Simulation summary

* Mg2GaAl2 [No. 10]: DFT (PBEsol) volume 18.5 Å^3/atom
* HfZr4Al [No. 38]: r2SCAN meta-GGA volume 21.9 Å^3/atom
* CaLa2Pt2 [No. 127]: r2SCAN meta-GGA volume 26.5 Å^3/atom
* Sc3As2Te [No. 12]: r2SCAN+SOC volume 22.1 Å^3/atom
* RbMn2Cr3S8 [Cm]: DFT (PBEsol) volume 17.2 Å^3/atom
* Mn3Ge [No. 223]: DFT (PBEsol) volume 11.2 Å^3/atom
* InBiS2 [C2/m]: r2SCAN meta-GGA volume 26.0 Å^3/atom
* Ga2Al6As6BiSb [Cm]: DFT (PBEsol) volume 24.7 Å^3/atom
* InGa4As4Sb [No. 8]: HSE06 hybrid DFT volume 25.1 Å^3/atom
* LaNi3PtGa6 [No. 38]: SevenNet-0 (machine-learned potential) volume 16.0 Å^3/atom
* RuNiPt4 [Amm2]: r2SCAN meta-GGA volume 14.6 Å^3/atom
* Pt2NiPdGe2 [P-4m2]: PET-OMat-S (machine-learned potential) volume 14.9 Å^3/atom
* TlAlPo2 [No. 140]: PET-MAD-S 1.6 (machine-learned potential) volume 34.7 Å^3/atom
* Sc5NO5 [No. 12]: DFT (PBEsol) volume 11.4 Å^3/atom
* CsKPtTe2 [No. 44]: HSE06 hybrid DFT volume 36.4 Å^3/atom
* Ga3N2P [C2]: HSE06 hybrid DFT volume 13.9 Å^3/atom
* LaAuCu2 [No. 63]: PET-MAD-S 1.6 (machine-learned potential) volume 19.1 Å^3/atom
* Ni2PtAuBi6 [No. 6]: MACE-MPA-0 (machine-learned potential) volume 24.8 Å^3/atom
* NaCoF3 [No. 62]: PET-OMat-S (machine-learned potential) (remark: not the ground state) volume 12.2 Å^3/atom [experiment: volume 11.83 Å³/atom (293 K, diffraction)]
* In4TeSe2S [Pm]: r2SCAN+D3(BJ) volume 30.7 Å^3/atom
* In4GaN5 [I4/m]: PET-MAD-S 1.6 (machine-learned potential) volume 12.0 Å^3/atom
* V10MnCuSi4 [No. 121]: PET-OMat-S (machine-learned potential) volume 12.8 Å^3/atom
* TiRuTaVO8 [Imm2]: DFT (PBEsol) volume 10.6 Å^3/atom
* Ca8RhAg2 [No. 12]: r2SCAN meta-GGA volume 30.7 Å^3/atom